H in Pa-3, no. 205 by RS-DDH (remark: doubtful: the pseudopotential, basis or grid may have caused an error) → theoretical band gap 14.79 eV; vs measured: H2 (solid, P63/mmc): band gap 15.0 eV (solid molecular hydrogen)
Be3N2 in P63/mmc by GGA-PBEsol → elastic constant C33 441.6 GPa, elastic constant C44 171.5 GPa, Poisson's ratio (Hill average) 0.177, longitudinal speed of sound in a polycrystal 13.00 km/s, transverse speed of sound in a polycrystal 8.147 km/s, elastic Debye temperature 1411 K
Ti3Co in Immm by HSE → lowest optical phonon at the zone centre (negative if imaginary) 157.9 cm⁻¹
TiNbZrN3 in P-3m1, no. 164 by MS-PBEl → density of states within about 0.4 eV of the Fermi level 0.310 states/eV per atom
zincblende InSb, at 2 GPa by PET-OMAD-S+D3(BJ) (machine-learned potential) → volume 32.1 Å³/atom; vs measured: InSb (F-43m) at ambient pressure: volume 33.98 Å³/atom (diffraction)
WNbSe2Te2 in P-6m2, no. 187 by r2SCAN+rVV10+SOC → density of states within about 0.2 eV of the Fermi level 0.660 states/eV per atom
InScO3 in Pmn2_1, no. 31 by MACE-MPA-0 (machine-learned potential) (remark: doubtful: the cell and its end members may not have kept one structure) → energy of mixing from Sc2O3 and In2O3 in the Pnma structure 23.72 meV/atom
BiLiSr in P-6m2, no. 187 by r²SCAN → volume 30.4 Å³/atom
GaW2C in R3m, no. 160 by GGA-PBEsol → volume 12.9 Å³/atom
AgPO3 in C2/m, on the lattice of AgAsO3 by r2SCAN50 → theoretical smallest direct gap 5.526 eV
CrAu2O2 in P-3m1, no. 164, -1% biaxial strain in the (0001) plane by HSE (remark: doubtful: the k-mesh, or the interpolation on it, may be too coarse) → net moment 0.59 μB/atom
MgCa4Te3S2 in Imm2, no. 44 by SevenNet-l3i5+D3(BJ) (machine-learned potential) → energy of formation -1.72 eV/atom
BeKN in Cmce, no. 64 by r²SCAN → theoretical smallest direct gap 2.060 eV
Zn3Cd2Se3TeS in Cm, no. 8 by GGA-PBEsol → mean electron mass 0.08 m_e
scheelite-type MoSrO4 in I4_1/a, no. 88 by GW (G0W0@r2SCAN) → theoretical band gap 6.05 eV
Cd5Se4Te in I4/m by r2SCAN+D3(BJ) → density of states within about 0.4 eV of the Fermi level 0.299 states/eV per atom